Computed values

At the DFT-PBEsol level, anosovite-type tantalum(V) nitride ([001] axis strained uniaxially by +3%) shows a cell volume per atom of 13 Å³ per atom. In experiments on unstrained Ta3N5 (Cmcm), the volume is 12.82 Å³/atom (diffraction).

According to DFT-PBEsol, D023 MnPd3 (space group I4/mmm) (-2% biaxial strain in the (100) plane) has a cell volume per atom of 14 Å³ per atom. Experimentally, unstrained MnPd3 (I4/mmm) has a volume of 14.83 Å³/atom (diffraction).

At the MACE-MPA-0 (machine-learned potential) level, AlTiO3 (space group R-3) (biaxial ε∥ = +0.5%, (0001) plane) shows a cell volume per atom of 10 Å³ per atom.

According to DFT-PBEsol, Sn2CdAs2 (space group R-3m) has a cell volume per atom of 24 Å³ per atom.

According to MACE-MPA-0 (machine-learned potential), CuThPO (space group P4/nmm) (biaxial ε∥ = +1%, (110) plane) has a cell volume per atom of 16 Å³ per atom.

According to PET-OMAD-S (machine-learned potential), Au6Ag2GeSb (space group C2) has a cell volume per atom of 18 Å³ per atom.

According to DFT-r2SCAN, Cu8Ge (space group I4/mmm) (20 GPa) has a cell volume per atom of 11 Å³ per atom.

At the DFT-r2SCAN level, ordered Sn0.5Ge2.5Pb (space group Pmm2) ([001] axis strained uniaxially by -0.75%) shows a cell volume per atom of 29 Å³ per atom.

At the DFT-PBEsol level, Ge6Se5Te (space group C2/m) ([100] axis strained uniaxially by -1.5%) shows a cell volume per atom of 22 Å³ per atom.

At the DFT-HSE06 level, Ga4Si2TeSe (space group I-4) (at 1 GPa) shows a cell volume per atom of 24 Å³ per atom.

At the DFT-r2SCAN level, AgY4Mg3 (space group P4/mmm) shows a cell volume per atom of 27 Å³ per atom.

According to PBEsol+U, cubic perovskite MoBaO3 (space group Pm-3m) has a cell volume per atom of 13 Å³ per atom.

According to DFT-PBEsol, InCdLiSe3 (space group Cm) (biaxial ε∥ = +1%, (010) plane) has a cell volume per atom of 27 Å³ per atom.

According to MACE-MPA-0 (machine-learned potential), FeMn2Pt3 (space group P3m1) (remark: not the ground state) has a cell volume per atom of 14 Å³ per atom.

According to DFT-r2SCAN, hexagonal WC (space group P-6m2) (+0.75% biaxial strain in the (11-20) plane) has a cell volume per atom of 11 Å³ per atom. Measurements on unstrained WC (P-6m2) find a volume of 10.32 Å³/atom (diffraction).

At the DFT-HSE06 level, Hf2CN4 (space group P-3m1) (biaxial ε∥ = +1%, (0001) plane) shows a cell volume per atom of 12 Å³ per atom.

According to HSE06+D3, InScTe3 (space group Cmc21) ([100] axis strained uniaxially by -4.5%) has a cell volume per atom of 33 Å³ per atom.

According to SevenNet-0 (machine-learned potential), PbGe7SeTe7 (space group Cm) ([100] axis strained uniaxially by -4.5%) has a cell volume per atom of 29 Å³ per atom.

According to DFT-r2SCAN, CuCoCa2O4 (space group Immm) (ordering with Immm symmetry, 100% of pairs unlike) has a cell volume per atom of 12 Å³ per atom.

According to DFT-PBEsol, lithium (Li) (space group I4/mmm) (remark: doubtful) has a cell volume per atom of 20 Å³ per atom. Measurements on Li (Im-3m) find a volume of 21.61 Å³/atom (293 K, diffraction).

According to DFT-r2SCAN, ordered FeCu2Se0.5S1.5 (space group Cm) has a cell volume per atom of 14 Å³ per atom.

According to PET-MAD-S 1.6 (machine-learned potential), W3Ta2C2N3 (space group Amm2) (biaxial ε∥ = -1.5%, (010) plane) has a cell volume per atom of 10 Å³ per atom.

According to r²SCAN+SOC, Ti4Ge2SnPb (space group P2/m) has a cell volume per atom of 20 Å³ per atom.

According to PET-OMat-S (machine-learned potential), CsRbPtCl4Br2 (space group I-4m2) has a cell volume per atom of 33 Å³ per atom.